Simulation summary

According to HSEsol, a neutral vacant lithium site (10-fold site) in BrClLi6O2 (space group P4/mmm, No. 123) (30-atom cell) has a computed widest gap near the Fermi level of 5.038 eV, a computed gap between filled and empty levels of 0.155 eV, a net spin moment of the cell of 1 μB and a largest spin moment on one atom of 0.366 μB.
According to PBE, a gallium substitutional on germanium in GeSi7 (space group Pmm2, No. 25) (1 in 4) has a computed widest gap near the Fermi level of 0.420 eV and a computed gap between filled and empty levels of 0.000 eV.
At the HSE06+D3(BJ) level, a hydrogen substitutional on oxygen in rocksalt OZn (25% H) shows a computed widest gap near the Fermi level of 2.184 eV and a computed gap between filled and empty levels of 0.000 eV. When undoped OZn (phase not stated) is measured, the band gap is 3.4 eV (Zn-excess phosphor).
At the B3LYP level, a neutral tellurium self-interstitial in NiAs-type MgTe (48-atom cell) shows a computed widest gap near the Fermi level of 2.470 eV and a computed gap between filled and empty levels of 2.470 eV. When undoped MgTe (phase not stated) is measured, the band gap is 3.5 eV (approximate).
At the HSE06@PBE level, InRb3S3 (space group C2/m, No. 12) shows a computed widest gap near the Fermi level of 3.416 eV and a computed gap between filled and empty levels of 3.416 eV.
At the HSE06 level, neutral antisite yttrium on the niobium sublattice (6-fold site) in Nb2O8ScY (space group P2, No. 3) (24-atom cell) shows a computed widest gap near the Fermi level of 2.790 eV, a computed gap between filled and empty levels of 0.598 eV, a net spin moment of the cell of 2 μB and a largest spin moment on one atom of 0.382 μB.
At the PW91 level, a neutral vacant oxygen site (2-fold site) in MgO6V2 (space group Amm2, No. 38) (36-atom cell) shows a computed widest gap near the Fermi level of 0.998 eV and a computed gap between filled and empty levels of 0.000 eV.
At the HSE06@PBE level, orthorhombic MgSiN2 (space group Pna21) shows a computed widest gap near the Fermi level of 5.353 eV and a computed gap between filled and empty levels of 5.353 eV. When MgSiN2 (Pna21) is measured, the band gap is 5.6 eV (X-ray emission and absorption).
At the r2SCAN+rVV10 level, BiSb3SeTe5 (space group Cm, No. 8) shows a computed widest gap near the Fermi level of 0.251 eV and a computed gap between filled and empty levels of 0.251 eV.
At the HSE03 level, a neutral vacant aluminum site (site 2 of 2) in rhombohedral Al4C3 (28-atom cell) shows a computed widest gap near the Fermi level of 2.059 eV and a computed gap between filled and empty levels of 0.000 eV. In experiments on undoped Al4C3 (R-3m), the band gap is 2.0 eV (approximate value).
According to HSE06@PBE, AlGa2InO6 (space group R3, No. 146) has a computed widest gap near the Fermi level of 4.309 eV and a computed gap between filled and empty levels of 4.309 eV.
According to PBE, neutral antisite chlorine on the lithium sublattice (next to 1 Br and 5 Cl) in BrCl3Li4 (space group Cmmm, No. 65) (32-atom cell) has a computed widest gap near the Fermi level of 3.219 eV and a computed gap between filled and empty levels of 2.154 eV.
At the HSE06 level, chalcopyrite BeN2Si shows a computed widest gap near the Fermi level of 4.865 eV and a computed gap between filled and empty levels of 4.865 eV.
According to PBE, C17NSi18 (space group R3m, No. 160) has a computed widest gap near the Fermi level of 2.349 eV and a computed gap between filled and empty levels of 0.000 eV.
At the HSE06@PBE level, zinc-blende CdSe (space group F-43m) shows a computed widest gap near the Fermi level of 1.371 eV and a computed gap between filled and empty levels of 1.371 eV. Experimentally, it has a band gap of 1.7 eV (zincblende, 300 K).
At the HSE06@PBE level, a neutral O vacancy (site 2 of 5) in MgZn4O5 (space group Cm) (30-atom cell) shows a computed widest gap near the Fermi level of 3.053 eV and a computed gap between filled and empty levels of 3.053 eV. Experiment gives Mg0.2Zn0.8O (wurtzite, P63mc) a band gap of 3.58 eV (film, 300 K, UV-Vis transmittance and reflectance).
At the B3LYP level, CdHgS2 (space group Cm, No. 8) shows a computed widest gap near the Fermi level of 1.590 eV and a computed gap between filled and empty levels of 1.590 eV.
According to HSE06, a fluorine substitutional on oxygen (site 1 of 6) in La3O6Y (space group Pm, No. 6) (16.7% F) has a computed widest gap near the Fermi level of 4.166 eV, a computed gap between filled and empty levels of 0.525 eV, a net spin moment of the cell of 1 μB and a largest spin moment on one atom of 0.203 μB.
At the PBE level, β-N4Si3 (space group P6_3/m, No. 176) shows a computed widest gap near the Fermi level of 4.248 eV and a computed gap between filled and empty levels of 4.248 eV. Experiment gives N4Si3 (amorphous) a band gap of 5.0 eV (approximate value).
At the PBEsol level, Al4CdO8Zn (space group F-43m, No. 216) shows a computed widest gap near the Fermi level of 3.198 eV and a computed gap between filled and empty levels of 3.198 eV.
At the r2SCAN0 level, CdMgSe2 (space group I-42d, No. 122) shows a computed widest gap near the Fermi level of 3.547 eV and a computed gap between filled and empty levels of 3.547 eV.
At the PBE0 level, a neutral Sn-on-Si antisite in SnSiO4 (space group Cmmm) (24-atom cell) shows a computed widest gap near the Fermi level of 4.602 eV and a computed gap between filled and empty levels of 4.602 eV.
According to PBEsol, a neutral vacant potassium site in AlF5K2 (space group P4/mmm, No. 123) (32-atom cell) has a computed widest gap near the Fermi level of 6.786 eV and a computed gap between filled and empty levels of 0.000 eV.
According to PBE, a neutral vacant yttrium site in CaNa3Se4Y (space group P-43m, No. 215) (36-atom cell) has a computed widest gap near the Fermi level of 2.525 eV and a computed gap between filled and empty levels of 0.000 eV.
According to r2SCANh, Hf2Se6Zr (space group P-3m1, No. 164) has a computed widest gap near the Fermi level of 0.893 eV and a computed gap between filled and empty levels of 0.893 eV.
At the PBEsol level, a neutral fluorine interstitial defect in ringwoodite (Mg2O4Si) (28-atom cell) shows a computed widest gap near the Fermi level of 2.453 eV and a computed gap between filled and empty levels of 1.189 eV. As measured, undoped Mg2O4Si (forsterite, Pnma) has a band gap of 7.8 eV.
At the AM05 level, a neutral oxygen self-interstitial in Ag2BiO3 (space group Pc, No. 7) (24-atom cell) shows a computed widest gap near the Fermi level of 0.980 eV and a computed gap between filled and empty levels of 0.000 eV. As measured, Ag2BiO3 (Pnn2) has an optical gap of 1.25 eV (roughly, at an unstated temperature, by spectroscopic ellipsometry, on a polycrystal).
According to WC, GeO6Si2 (space group C2, No. 5) has a computed widest gap near the Fermi level of 4.435 eV and a computed gap between filled and empty levels of 4.435 eV.
According to PBE, a neutral vacant sulfur site (site 1 of 5) in CdS5Zn4 (space group Cm, No. 8) (30-atom cell) has a computed widest gap near the Fermi level of 1.891 eV and a computed gap between filled and empty levels of 1.891 eV. Experimentally, CdS5Zn4 (alloy, F-43m) has a band gap of 3.25 eV (film, 190 nm, optical absorption).
According to AM05, a silicon substitutional on phosphorus in BaO8P2Sn (space group C2/m, No. 12) (25% Si) has a computed widest gap near the Fermi level of 3.835 eV and a computed gap between filled and empty levels of 0.000 eV. When undoped BaO8P2Sn (C2/m) is measured, the optical gap is 3.65 eV (UV absorption edge, UV-Vis absorption).
At the HSE06 level, C2HfSi (space group P3m1, No. 156) shows a computed widest gap near the Fermi level of 1.529 eV and a computed gap between filled and empty levels of 1.529 eV.
According to PBE0, B substituting for Ge (site 2 of 2) in GeO2 (space group Cmmm) (under +0.75% of biaxial strain in the (110) plane, 25% B) has a computed widest gap near the Fermi level of 1.579 eV, a computed gap between filled and empty levels of 1.423 eV, a net spin moment of the cell of 1 μB and a largest spin moment on one atom of 0.523 μB. Measurements on undoped GeO2 (amorphous) find an optical gap of 5.6 eV (absorption edge, fused glass).